{"compound": "gallium nitride", "space_group": "No. 187", "method": "LDA", "K_0 [GPa]": 105, "experiment": "GaN (hexagonal): bulk modulus 210 GPa (derived from measured elastic constants, Brillouin scattering)"}
{"compound": "omega-phase hafnium", "method": "PET-MAD-S 1.6 (machine-learned potential)", "K_0 [GPa]": 92, "experiment": "Hf (phase not stated): bulk modulus 109 GPa (298 K, isothermal)"}
{"compound": "VFe5Sn2Ge2", "space_group": "No. 8", "method": "MACE-MPA-0 (machine-learned potential)", "K_0 [GPa]": 89}
{"compound": "LaYTa2O8", "space_group": "P2", "method": "SevenNet-l3i5 (machine-learned potential)", "K_0 [GPa]": 123}
{"compound": "B4P2AsSb", "space_group": "No. 8", "method": "r2SCAN", "K_0 [GPa]": 140}
{"compound": "HfTa2TiSi4", "space_group": "No. 160", "method": "MACE-MPA-0 (machine-learned potential)", "K_0 [GPa]": 121}
{"compound": "ScCu2AlO4", "space_group": "No. 12", "method": "SevenNet-l3i5+D3(BJ) (machine-learned potential)", "K_0 [GPa]": 156}
{"compound": "RhCoAu2", "space_group": "No. 12", "method": "SevenNet-l3i5 (machine-learned potential)", "K_0 [GPa]": 183}
{"compound": "cubic lanthanum gallate", "method": "PBEsol", "K_0 [GPa]": 194, "experiment": "LaGaO3 (Pnma): bulk modulus 172 GPa (isothermal equation of state from diffraction to 2.2 GPa)"}
{"compound": "yttrium phosphide", "space_group": "No. 225", "method": "PBEsol", "K_0 [GPa]": 92}
{"compound": "Al3As2Sb", "space_group": "No. 156", "method": "SCAN", "K_0 [GPa]": 68}
{"compound": "cubic titanium dioxide", "space_group": "No. 225", "method": "PET-MAD-S 1.6 (machine-learned potential)", "K_0 [GPa]": 272, "experiment": "TiO2 (tetragonal): bulk modulus 215 GPa (single crystal, adiabatic, ultrasonic)"}
{"compound": "lead selenide", "space_group": "No. 225", "system": "in the unit cell of PbS", "method": "MS2", "K_0 [GPa]": 81, "experiment": "unstrained PbSe (cubic, Fm-3m): bulk modulus 54 GPa (from elastic constants)"}
{"compound": "Y3AlN4", "space_group": "No. 6", "method": "SevenNet-l3i5 (machine-learned potential)", "K_0 [GPa]": 121}
{"compound": "TaNbN2", "space_group": "No. 187", "method": "PET-MAD-S 1.6 (machine-learned potential)", "K_0 [GPa]": 256}
{"compound": "CuCNSe", "space_group": "No. 160", "method": "MACE-MPA-0 (machine-learned potential)", "K_0 [GPa]": 46}
{"compound": "B2 CdAu", "space_group": "Pm-3m", "method": "PET-MAD-S 1.6 (machine-learned potential)", "K_0 [GPa]": 100}
{"compound": "KLaRuO4", "space_group": "No. 107", "method": "SevenNet-0 (machine-learned potential)", "remark": "doubtful: the cell is unstable against strain in DFT", "K_0 [GPa]": 104}
{"compound": "Ga3Al3As5Bi", "space_group": "P3m1", "method": "PET-OMat-S (machine-learned potential)", "K_0 [GPa]": 56}
{"compound": "α-Rh2As", "method": "MACE-MPA-0 (machine-learned potential)", "K_0 [GPa]": 205}
{"compound": "K2CdZnP2", "space_group": "P-6m2", "method": "PET-MAD-S 1.6 (machine-learned potential)", "K_0 [GPa]": 39}
{"compound": "rock-salt InN", "space_group": "Fm-3m", "method": "PBEsol", "K_0 [GPa]": 178, "experiment": "bulk modulus 170 GPa (rocksalt)"}
{"compound": "BaSrHf2O6", "space_group": "Amm2", "method": "SevenNet-l3i5+D3(BJ) (machine-learned potential)", "remark": "doubtful", "K_0 [GPa]": 166}
{"compound": "SnSi5", "space_group": "No. 36", "method": "GFN1-xTB (tight binding)", "K_0 [GPa]": 72}
{"compound": "Li3TaSe2Te2", "space_group": "No. 35", "method": "PBEsol", "K_0 [GPa]": 9}
{"compound": "GaP", "space_group": "F-43m", "system": "on the lattice of InP", "method": "GFN1-xTB (tight binding)", "K_0 [GPa]": 30, "experiment": "unstrained GaP (zincblende, F-43m): bulk modulus 88.7 GPa"}
{"compound": "Pb2ZrSnO6", "space_group": "No. 123", "method": "PBE", "K_0 [GPa]": 153}
{"compound": "TaZr2TiO8", "space_group": "C2/m", "method": "MACE-MPA-0 (machine-learned potential)", "K_0 [GPa]": 199}
{"compound": "MoTa2", "space_group": "No. 164", "method": "PET-OMat-S (machine-learned potential)", "K_0 [GPa]": 208}
{"compound": "silicon carbide", "space_group": "No. 166", "method": "GFN1-xTB (tight binding)", "K_0 [GPa]": 197, "experiment": "SiC (phase not stated): bulk modulus 214 GPa (ceramic, armour-grade tile, density 3.152 g/cm3, ultrasonic)"}
{"compound": "GaNbC2", "space_group": "P63mc", "method": "PET-OMat-S (machine-learned potential)", "K_0 [GPa]": 146}
{"compound": "PtIr3GeSi3", "space_group": "No. 6", "method": "PET-OMat-S (machine-learned potential)", "K_0 [GPa]": 192}